Simulation summary

BaW4O12 (Im-3m), Sn substituting for W, 1 in 8
functional: DFT (PBEsol)
remark: doubtful
ΔE_sub: 2.82 eV

rhombohedral Ga2 S1 Se1 (R3m), ultrathin sheet, 2 layers thick
functional: vdW-DF-C09
remark: doubtful
E_vac − E_VBM: 5.53 eV

CrB-type NiB
functional: r2SCAN meta-GGA
mean atomic volume: 7.9 Å³ per atom
expt.: volume = 8.02 Å³/atom (diffraction)

tetragonal Mg1 N8 Sc6 Sn1 (P-42m), neutral missing nitrogen atom (next to 3 Sc and 1 Sn), 32 atoms per supercell
functional: HSE06 hybrid DFT
calculated largest Eg near the Fermi energy: 1.627 eV
calculated gap between the highest occupied and lowest unoccupied levels: 0.690 eV
total magnetic moment per cell: 1 μ_B
largest on-site spin moment: 0.099 μ_B

monoclinic Ba1 S3 Se3 Ta2 (Cm)
functional: vdW-DF3-opt1
remark: doubtful: it includes the strain energy of another functional's geometry
excess enthalpy over a mechanical mixture of C2/m BaTa2S6 and C2/m BaTa2Se6: -15.66 meV atom⁻¹

monoclinic Cs1 Li3 Nb2 S12 Ta2 (C2/m)
functional: TM
remark: doubtful: it includes the strain energy of another functional's geometry
excess enthalpy over a mechanical mixture of Im-3 CsLi3Ta4S12 and Im-3 CsLi3Nb4S12: -0.274 meV atom⁻¹

monoclinic Cu5 Rh2 (001) (C2/c), film 10.0 angstroms in thickness
functional: HSEsol
remark: doubtful: it includes the strain energy of another functional's geometry
E_surf: 2.14 J/m²

tetragonal Mo2 Ta1 W1 (P4/mmm), neutral missing molybdenum atom, 32 atoms per supercell
functional: r2SCAN meta-GGA
mean density of states in a window of roughly ±0.4 eV centred on EF: 0.557 states/eV per atom

monoclinic Cd2 Ir1 Sr2 (C2/m)
functional: DFT (PBEsol)
mean atomic volume: 27.4 Å³ per atom

triclinic As2 Cu5 Sb1 Se8 (P1), mid pair
functional: r2SCAN meta-GGA
remark: doubtful: the reference from which the result counts may be unsound
E(pair) − E(isolated defects): -0.837 eV

tetragonal Sc1 V2 (I4/mmm)
functional: PET-MAD-S 1.6 (machine-learned potential)
mean atomic volume: 16.8 Å³ per atom

CaIr2RhAl4 (R-3m), Ru substituting for Ir, 12.5% Ru
functional: SOGGA11
mean density of states in a window of roughly ±0.4 eV centred on EF: 0.235 states/eV per atom

rhombohedral Ba2BiTaO6, platinum-for-bismuth substitution, 1 of 4 replaced
functional: HSE06 hybrid DFT
calculated largest Eg near the Fermi energy: 0.626 eV
calculated gap between the highest occupied and lowest unoccupied levels: 0.000 eV
total magnetic moment per cell: 1 μ_B
largest on-site spin moment: 0.778 μ_B
expt.: Ba2BiTaO6 (R-3): band gap = 3.2 eV (film, 40 nm, optical absorption)

trigonal In2 Pd2 Sc1 (0001) (P-3m1), film 5.5 angstroms in thickness
functional: r2SCAN meta-GGA
E_surf: 1.02 J/m²

Mn3Co4Al (I4/mmm), neutral Co-on-Al antisite, 32-atom cell, from the pure elements
functional: SevenNet-0 (machine-learned potential)
remark: doubtful: it relaxed to a cell whose proportions differ from the given one's by over 8%
defect formation enthalpy ΔHf: 1.69 eV

Ca4Pt2Pd, (0001) film, about 8 Å thick (on the ordered crystal's own axes), with Sr for the outermost Ca
functional: mBEEF
remark: doubtful
workfunction: 2.35 eV